First-principles data

Formula & Symmetry & Functional & Volume [Å³ per atom] & measured \\
\hline
Zr₂SnGeO₈ & P2/m, monoclinic & SevenNet-l3i5 (machine-learned potential) & 12.3 & - \\
Ba₂CaPbZr₄O₁₂ & I4/mmm, tetragonal & SevenNet-l3i5 (machine-learned potential) & 15.0 & - \\
AlIn2Ga3As6 & Cm & MACE-MPA-0+D3(BJ) (machine-learned potential) & 24.8 & - \\
HfZrNbTe₆ & Cm, monoclinic & r²SCAN+rVV10 & 29.4 & - \\
wurtzite InP & P63mc & MACE-MPA-0+D3(BJ) (machine-learned potential) & 25.9 & InP (F-43m): volume = 25.41 Å³/atom (diffraction) \\
SiGe & Iba2 & PET-MAD-S 1.6 (machine-learned potential) & 19.6 & - \\
AlGa₃P₄ & P-43m, cubic & PBEsol+D3(BJ) & 20.0 & - \\
CsNaF2 & R-3m & DFT-PBE & 20.1 & - \\